When tetragonal Ge2 Mg1 Y2 in No. 127 is calculated with PET-OMat-S (machine-learned potential), the ΔE_f is -0.80 eV per atom. We ran GGA-PBE on monoclinic Ga1 In1 Se3 in No. 12 and found that its ΔE_f is -0.45 eV per atom. We ran PBE+U on rhombohedral Mn3 O7 Zn1 in No. 148 and found that its ΔE_f is -1.82 eV per atom. When rhombohedral Cu1 O6 Sn2 Zn1 in No. 146 is calculated with MACE-MPA-0 (machine-learned potential), the ΔE_f is -1.44 eV per atom. We ran WC on trigonal Ba2 S6 Sb1 Ti1 in No. 164 (remark: doubtful: it includes the strain energy of another functional's geometry) and found that its ΔE_f is -1.31 eV per atom. When monoclinic Mo2 N5 Ti2 Zr1 in No. 12 is calculated with GGA-PBE, the ΔE_f is -1.12 eV per atom. When a 2D form of Cd1 Se1 Sn1 Te1 is calculated with PET-OMat-S (machine-learned potential) (remark: doubtful: it includes the strain energy of another functional's geometry), the ΔE_f is -0.30 eV per atom. When hexagonal Ni1 O4 Rb6 in No. 186 is calculated with PBE+U, the ΔE_f is -1.16 eV per atom. We ran GGA-PBEsol on orthorhombic Al2 As6 In5 Sb1 in No. 44 and found that its ΔE_f is -0.22 eV per atom. We ran GGA-PBE on D03 Fe3Ga in No. 225 and found that its ΔE_f is -0.09 eV per atom. When orthorhombic Ge1 Se1 Sn1 Te1 in No. 25 is calculated with revPBE (remark: doubtful: it includes the strain energy of another functional's geometry), the ΔE_f is -0.17 eV per atom. We ran r²SCAN on orthorhombic scandium tantalate in No. 31 and found that its ΔE_f is -3.34 eV per atom. We ran SevenNet-0 (machine-learned potential) on anti-CdI2-type Ti2O in P-3m1 and found that its ΔE_f is -1.85 eV per atom. When ScGaSe2Te in R3m is calculated with MACE-MPA-0 (machine-learned potential) (remark: doubtful: it includes the strain energy of another functional's geometry), the ΔE_f is -0.93 eV per atom. We ran RPBE on trigonal Se10 Sn2 Ta2 Ti1 in No. 156 (remark: doubtful: it includes the strain energy of another functional's geometry) and found that its ΔE_f is -0.54 eV per atom. We ran GGA-PBE on In4PAsSb2 in R3m (remark: doubtful: it includes the strain energy of another functional's geometry) and found that its ΔE_f is -0.12 eV per atom. We ran GGA-PBEsol on MgZn2-type YbMg2 and found that its ΔE_f is -0.09 eV per atom. Experimentally, YbMg2 (P63/mmc) has a formation enthalpy of -41 kJ/mol (by high-temperature drop calorimetry). We ran LDA on tetragonal bismuth scandate in No. 140 (remark: doubtful: it includes the strain energy of another functional's geometry) and found that its ΔE_f is -2.56 eV per atom. When orthorhombic Fe2 Nb1 Zr1 in No. 38 is calculated with LDA (remark: doubtful: it includes the strain energy of another functional's geometry), the ΔE_f is -0.07 eV per atom. We ran PET-OMAD-S (machine-learned potential) on ZrNb2N3 in P-3m1 and found that its ΔE_f is -1.44 eV per atom. We ran LAK on hexagonal ordered Sn0.5Ge0.5 in No. 194 and found that its ΔE_f is 0.43 eV per atom. When AgSb2AlS5 in P3m1 is calculated with rev-vdW-DF2, the ΔE_f is -0.48 eV per atom. When monoclinic ordered HfGe0.5Si1.5 in No. 5 is calculated with GGA-PBEsol, the ΔE_f is -0.58 eV per atom. We ran r2SCAN+D4 on cubic lithium chloride in No. 216 and found that its ΔE_f is -2.11 eV per atom. As measured, LiCl (Fm-3m) has a formation enthalpy of -405.7 kJ/mol (298 K). We ran PET-OMat-S (machine-learned potential) on tetragonal Co1 Pt1 Si2 in No. 123 (remark: doubtful: it relaxed to a cell whose proportions differ from the given one's by over 8%) and found that its ΔE_f is -0.26 eV per atom. When Li2TaNbO6 in R-3 is calculated with LDA, the ΔE_f is -3.00 eV per atom. When monoclinic Pt1 Te4 Ti1 in No. 10 is calculated with PET-OMat-S (machine-learned potential) (remark: doubtful: it includes the strain energy of another functional's geometry), the ΔE_f is -0.44 eV per atom. We ran MACE-MPA-0 (machine-learned potential) on Cs2LiInI6 in P4/mmm and found that its ΔE_f is -1.18 eV per atom. We ran r2SCAN+D3(BJ) on rhombohedral Al1 Cu1 O6 Ti2 in No. 146 and found that its ΔE_f is -2.84 eV per atom. We ran GGA-PBEsol on tetragonal Al1 As3 In2 in No. 119 and found that its ΔE_f is -0.26 eV per atom. When alpha-quartz SiO2 in P3221 is calculated with GGA-PBEsol (remark: doubtful: it includes the strain energy of another functional's geometry), the ΔE_f is -2.87 eV per atom. As measured, it has a formation enthalpy of -910.94 kJ/mol (alpha quartz). We ran vdW-DF2 on orthorhombic C1 O6 Si2 in No. 21 (remark: doubtful: it includes the strain energy of another functional's geometry) and found that its ΔE_f is -2.10 eV per atom.